Calculated properties

In2Sc5N7 (C2/m), ordered C2/m structure with 38% unlike-atom pairs / r²SCAN / lowest optical phonon at the zone centre (negative if imaginary): 116.1 cm⁻¹
thortveitite-type indium pyrosilicate, -2.4% strain applied along the [100] axis / PBE+D3 / volume: 12.2 Å³/atom [measured: unstrained In2Si2O7 (C2/m): volume 11.89 Å³/atom (300 K, diffraction)]
Sn3S2Se4 (R3) / GW (G0W0 from PBE) / calculated band gap: 1.08 eV
ordered CuAlS1.5Se0.5 (C2) / PET-OMat-S (machine-learned potential) / bulk modulus: 77 GPa
IrTaSi2 (Pmc2_1) / GGA-PBEsol / formation energy: -0.35 eV/atom
ordered Ta0.5Nb0.5C (Imm2) / PET-MAD-S 1.6 (machine-learned potential) / bulk modulus: 231 GPa
Fe5Ni (Cmmm) / PW91 / magnetic moment: 2.27 μB/atom
Co4ZnMnO8 (F-43m) / PBE+U / lattice constant a: 8.210 Å
Pd2MnSb (P4/mmm), (100)-layered antiferromagnetic order / GGA-PBE / magnetic moment: 0.00 μB/atom [measured: Pd2MnSb (Fm-3m): saturation moment per atom 1.1 μB (powder)]
VMoS3Se (P3m1) / vdW-DF2 / magnetic moment: 0.14 μB/atom
ordered Hg0.5Zn0.5S (P3m1) / GGA-PBEsol / volume: 22.2 Å³/atom
C2S (P2_1/c), -4.5% [100] uniaxial strain, lateral dimensions fixed / GGA-PBEsol / calculated smallest direct gap: 5.004 eV
Mo2O3S3 (C2/m) / GGA-PBE (remark: doubtful: it includes the strain energy of another functional's geometry) / formation energy: -0.92 eV/atom
CdCl2-type nickel dichloride, +1% (0001) biaxial strain / r²SCAN+rVV10 (remark: without LO-TO splitting) / highest zone-center phonon: 271 cm-1
zirconium orthosilicate (F-43m) / MACE-MPA-0 (machine-learned potential) / longitudinal speed of sound in a polycrystal: 7.560 km/s / transverse speed of sound in a polycrystal: 2.717 km/s / elastic Debye temperature: 318.0 K [measured: ZrSiO4 (I41/amd): Debye temperature 718 K (single crystal, from elastic constants, mean sound speed from measured single-crystal elastic constants); ZrSiO4 (zircon, I41/amd): transverse speed of sound 4.828 km/s (single crystal, 298 K, Hill average from single-crystal elastic constants, ultrasonic pulse); ZrSiO4 (zircon, metamict): longitudinal speed of sound 8.308 km/s (single crystal, 298 K, metamict (radiation-damaged), Hill average from single-crystal elastic constants, ultrasonic pulse)]
YGa2Al3N6 (Cm) / MACE-MPA-0 (machine-learned potential) / bulk modulus: 157 GPa
WSnNa6O8 (P2) / PET-MAD-S 1.6 (machine-learned potential) / bulk modulus: 71 GPa
HfTiO4 (P2/c), +1.6% biaxial strain in the (001) plane, other dimensions held / GGA-PBE / calculated smallest direct gap: 3.026 eV
GaAlIn4Se3S3 (Cm), +2% (001) biaxial strain / r²SCAN+D3(BJ) (remark: doubtful) / electron effective mass: 0.26 m_e
ordered PtS0.5Se1.5 (P-3m1), ordered P-3m1 structure with 12% unlike-atom pairs / r²SCAN (remark: doubtful: it includes the strain energy of another functional's geometry) / formation energy: -0.41 eV/atom
NiPd2Mn (Pmm2) / PET-OMat-S (machine-learned potential) / volume: 13.9 Å³/atom
Cu2Ba4O3S3 (Cm) / r²SCAN+D4 (remark: doubtful: the gap is so narrow that the bands may be inverted) / electron effective mass: 0.37 m_e
NiCuAl2 (P4/mmm), +3% uniaxial strain along [001] / GGA-PBEsol / density of states within about 0.2 eV of the Fermi level: 0.228 states/eV per atom / mean Fermi velocity: 9.150 10⁵ m/s / uniaxial stress, positive in tension: 2.193 GPa
MnHgSSe (R3m), constrained to the CdMnSSe lattice / r²SCAN / calculated band gap: 0.00 eV
2H-copper indium oxide / GW (G0W0 from PBEsol) / calculated smallest direct gap: 2.048 eV
Al4HgNiMn2 (Pmmm) / GGA-PBE / volume: 14.4 Å³/atom
NiPdFe2 (P4/mmm), +1.5% (001) biaxial strain / vdW-DF-C09 (remark: doubtful) / mean Fermi velocity: 4.660 10⁵ m/s
ordered Sc0.25Ga0.75N (Pm) / DFT-LDA / electron effective mass: 0.21 m_e
ordered Hf0.5Zr0.5SnSe4 (C2) / r²SCAN / electron effective mass: 0.61 m_e
ordered Cd0.625Hg0.375Te (Pm), ordered Pm structure with 46% unlike-atom pairs / DFT-LDA / formation energy: -0.27 eV/atom
thortveitite-type Mg2As2O7 (C2/m), -3% biaxial strain in the (010) plane / GGA-PBEsol / volume: 11.8 Å³/atom [measured: unstrained Mg2As2O7 (C2/m): volume 11.77 Å³/atom (diffraction)]
hexagonal trilithium phosphide (P6_3/mmc), +2% (0001) biaxial strain / GGA-PBEsol / energy relative to the unstrained cell: 4.191 meV/atom / mean in-plane stress, positive in tension: 2.235 GPa